Computed values

| crystal | symmetry | system | theory | remark | result | expt. |
|---|---|---|---|---|---|---|
| Ag₂SnSe₃ | Cc | (010) surface | r2SCAN+rVV10 | - | surface energy σ 0.59 J m⁻² | - |
| La₂SI₂ | R3̄m | - | r2SCAN+rVV10 | - | average volume per atom 34.0 Å³/atom | - |
| osmium disilicide (OsSi₂) | Cmce | - | r²SCAN | - | incompressibility 221 GPa | - |
| Cu₆Al₅ | Cmmm | (132) surface | r²SCAN | - | surface energy σ 1.04 J m⁻² | - |
| Cs₆MgTe₄ | P6₃mc | - | r2SCAN+rVV10 | - | magnetic moment per atom 0.00 μB per atom | - |
| K2HoMoO4(PO4) | Ibca | - | r²SCAN | - | average volume per atom 15.7 Å³/atom | - |
| Ca₂GaGeN | P2₁/m | - | r²SCAN | - | density 3.89 g/cc; decomposition energy ΔEd (compound minus competing phases) -25 meV per atom; cohesion energy 3.98 eV/atom | - |
| Sr₂Pt₄As₂P | I4̄m2 | - | r²SCAN | - | E_f -0.97 eV/atom | - |
| As₃O₂S₃ | I4/mmm | - | HSE06 | - | computed minimum direct band gap 0.19 eV; computed band gap with SOC 0.17 eV | - |
| natisite-type lithium vanadyl silicate | - | - | r2SCAN+U | - | average volume per atom 9.9 Å³/atom | volume = 9.98 Å³/atom (293 K, diffraction) |
| La4AgTe3 | P2/c | (121) surface | r²SCAN | - | work function 2.93 eV | - |
| Ba3CrO6 | Cmc21 | - | r²SCAN | - | high-frequency dielectric constant ε∞ 3.99; lowest optical phonon frequency at Γ 35 1/cm; highest zone-centre vibrational frequency including the LO shift 931 1/cm | - |
| CaGeI4 | C2/m | - | HSE06 | - | computed minimum direct band gap 3.16 eV | - |
| Hg₂Ir₂O₇ | Fd3̄m | - | r²SCAN | - | incompressibility 192 GPa | - |
| Tb2TeS | P63/mmc | - | r²SCAN | 4f levels left out | computed Eg 0.00 eV | - |
| TiV₂O₄ | P1̄ | - | r2SCAN+U | - | E_f -2.63 eV/atom | - |
| indium trihydroxide (In(OH)₃) | R3̄ | - | r²SCAN | - | magnetic moment per atom 0.00 μB per atom | - |
| TaBe₃ | R3̄m | (011̄2) surface | r²SCAN | - | work function 4.21 eV | - |
| InTaO₃ | C2/m | - | r²SCAN | - | Eb (hydrogenic donor) 10.2 meV; orbit radius of a donor electron in the hydrogenic model 19.5 angstrom; static dielectric constant for point-charge screening 37.0 | - |
| Y2Te5O13 | P-1 | - | r2SCAN+rVV10 | - | depth of the in-gap state of the self-trapped hole 1.37 eV; energy gain upon hole self-trapping 0.49 eV | - |
| Co₄Al | I4/m | Cu at infinite dilution | r²SCAN | - | solution enthalpy ΔH_sol of copper 0.10 eV; solution energy of Cu referenced to its chemical potential at saturation 0.10 eV; relaxation volume of the Cu solute -2.5 Å³; change in heat of solution ΔH_sol on going from the elemental reference to saturation 0.00 eV | - |
| VNi₅Cu₂ | I4/mmm | (112) surface, nonmagnetic calculation | RPBE | - | work function 4.51 eV | - |
| Mg₃HfCu₈ | P3m1 | - | r²SCAN | - | incompressibility 117 GPa | - |
| Ti₃CuN | Cmcm | - | r²SCAN | - | incompressibility 175 GPa | - |
| cubic SrTiO3 | Pm-3m | - | r2SCAN+U | - | computed minimum direct band gap 2.82 eV | smallest direct gap = 3.75 eV (cubic perovskite) |
| strontium metagermanate (SrGeO₃) | P1̄ | - | r²SCAN | - | E_f -2.52 eV/atom | - |
| Zr₂CuSi₂ | C2/m | (311) surface | r²SCAN | - | surface energy σ 1.97 J m⁻² | - |
| Fe3Ir2 | C2/m | neutral Fe vacancy | r²SCAN | - | vacancy-induced change in total magnetic moment 3.66 μB | - |
| Ba₂Ir₂O₇ | Imm2 | - | r²SCAN | - | average volume per atom 13.8 Å³/atom | - |
| WC-type molybdenum mononitride | P6̄m2 | (101̄1) surface | r²SCAN | - | adsorption energy of intact CH₄ (r²SCAN) -0.22 eV | - |
| Na₃ErBr₆ | P2₁/c | - | HSE06 | 4f levels left out | computed minimum direct band gap 5.58 eV; computed band gap with SOC 5.39 eV | - |
| Ga₂SiS | P4̄m2 | - | the study of doping limits (r2SCAN, against HSE06's band edges) | - | p-type doping limit above the VBM 0.28 eV; n-type dopability limit below the conduction-band minimum (CBM) -0.093 eV | - |